Simulation summary

## Te2P2S [R-3m]
PET-OMat-S+D3(BJ) (machine-learned potential) results
ΔE$_f$: 0.06 eV atom⁻¹

## Zr$_2$CrFe$_3$ [R-3m]
DFT (PBEsol) results
remark: not the ground state
atomic volume: 13.7 A^3/atom

## In4AlSb5 [Imm2]
PET-OMAD-S (machine-learned potential) results
compression modulus: 41 GPa

## CsMgI3 [P63/mmc]
PET-OMat-S (machine-learned potential) results
lowest zone-center optical phonon frequency (negative if imaginary): 10.89 cm^-1

## NaAlSe2 [R-3m]
BEEF-vdW results
stiffness matrix element C13: 20.50 GPa
stiffness matrix element C33: 80.49 GPa
stiffness matrix element C44: 26.06 GPa
Poisson's ratio (Voigt–Reuss–Hill average): 0.231
longitudinal wave velocity of the polycrystalline aggregate: 4.748 km s⁻¹
polycrystalline shear wave velocity: 2.810 km s⁻¹

## ordered Hg$_{0.75}$Zn$_{0.25}$S$_{0.5}$Te$_{0.5}$ [Pmm2], (001) biaxial strain, ε = +1.2%
DFT (r2SCAN) results
energy relative to the unstrained structure: 1.179 meV/atom
mean in-plane stress (negative in compression): 0.544 GPa

## Sc2GeS4 [R-3m]
r2SCAN+D3(BJ) results
calculated band gap: 0.00 eV

## AlCoCuNi [Pmmm]
hybrid DFT (HSE06) results
calculated band gap: 0.00 eV

## Be$_2$Zn$_3$S$_4$Te [R3m]
DFT (r2SCAN) results
remark: doubtful
c-axis lattice thermal conductivity at 300 K: 12.88 W/(m K)

## Ag$_2$CuSiTe$_4$ [I-42m]
DFT (PBEsol) results
atomic volume: 27.8 A^3/atom

## FePtNi [I4mm], (110) biaxial strain, ε = +2.4%
DFT (r2SCAN) results
near-Fermi-level density of states (DOS, window half-width ≈ 0.2 eV): 0.694 states/eV per atom
mean magnitude of the group velocity on the Fermi surface: 4.675 10⁵ m/s
spin polarisation near the Fermi level: -53.83 %
largest local magnetic moment (spin contribution): 3.223 Bohr magnetons
energy relative to the unstrained structure: 9.663 meV/atom
mean in-plane stress (negative in compression): 4.652 GPa

## In2Al2N3P [C2]
hybrid DFT (HSE06) results
calculated minimum direct energy gap: 1.350 eV

## Sr$_2$Hf$_3$O$_8$ [C2/m]
vdW-DF-cx results
calculated band gap: 4.30 eV

## Cu2SnS3 [Cc], -1% uniaxial strain along [001]
DFT (PBEsol) results
lowest zone-center optical phonon frequency (negative if imaginary): 53.78 cm^-1

## ZrGeO$_4$ [I4$_1$/amd], (001) biaxial strain, ε = +1%
optPBE-vdW results
energy relative to the unstrained structure: 2.113 meV/atom
mean in-plane stress (negative in compression): 3.053 GPa

## BeZn$_2$Te$_3$ [P3m1], at p = 2 GPa
LDA+U results
lowest zone-center optical phonon frequency (negative if imaginary): 38.49 cm^-1

## Zn2SO [Pmc21]
PET-MAD-S 1.6 (machine-learned potential) results
atomic volume: 15.3 A^3/atom

## SiP [R3m], +3% uniaxial strain parallel to [1-100]
M06-SX results
calculated band gap: 0.47 eV
experiment: unstrained SiP (Cmc21): band gap = 1.71 eV

## ordered In$_{0.25}$Al$_{0.75}$Sb [P3m1], under biaxial strain of +3% in the (11-20) plane, other dimensions fixed
hybrid DFT (HSE06) results
remark: without LO-TO splitting
highest-frequency Γ mode without LO–TO splitting: 306 cm^-1

## MnP-type NiSi, -3% uniaxial strain parallel to [001]
DFT (PBEsol) results
electron-phonon coupling strength λ: 0.192
electronic mean free path at T = 300 K: 17.01 nm

## PdAu$_5$ [Cmmm]
hybrid DFT (HSE06) results
atomic volume: 17.1 A^3/atom

## In$_2$SbS [P4/mmm]
DFT (PBEsol) results
stiffness matrix element C33: 132.2 GPa
stiffness matrix element C44: 24.36 GPa
Poisson's ratio (Voigt–Reuss–Hill average): 0.288
longitudinal wave velocity of the polycrystalline aggregate: 4.004 km s⁻¹
polycrystalline shear wave velocity: 2.185 km s⁻¹
elastic-constant Debye temperature T$_D$: 249.1 K

## SrZrAg$_2$Zn$_2$ [P-3m1]
hybrid DFT (HSE06) results
compression modulus: 57 GPa

## zinc-blende CdTe, -1.6% uniaxial strain parallel to [110]
PBEsol+D3 results
energy relative to the unstrained structure: 1.029 meV/atom
uniaxial stress (tension positive): -0.606 GPa

## ε-TaN [P-62m]
DFT (r2SCAN) results
lowest zone-center optical phonon frequency (negative if imaginary): 149.3 cm^-1

## wurtzite-derived MgGeN$_2$
vdW-DF-cx results
ΔE$_f$: -0.83 eV atom⁻¹

## Pd$_5$AgSi [P4/mmm]
DFT (PBEsol) results
bulk resistivity at room temperature: 6.3 uOhm cm

## CdBeZn$_2$S$_4$ [R3m]
DFT (PBEsol) results
ΔE$_f$: -0.76 eV atom⁻¹

## Ge$_2$Se$_3$ [R-3]
rVV10 results
ΔE$_f$: -0.07 eV atom⁻¹

## MgAuAs [P6$_3$mc]
DFT (r2SCAN) results
ΔE$_f$: -0.39 eV atom⁻¹

## TaZrWMo [F-43m]
DFT (r2SCAN) results
atomic volume: 17.6 A^3/atom

## zinc-blende Si$_{0.5}$Ge$_{0.5}$, (111) biaxial strain, ε = +1.2%
LC-ωPBE results
calculated minimum direct energy gap: 7.582 eV
energy relative to the unstrained structure: 4.618 meV/atom
mean in-plane stress (negative in compression): 2.937 GPa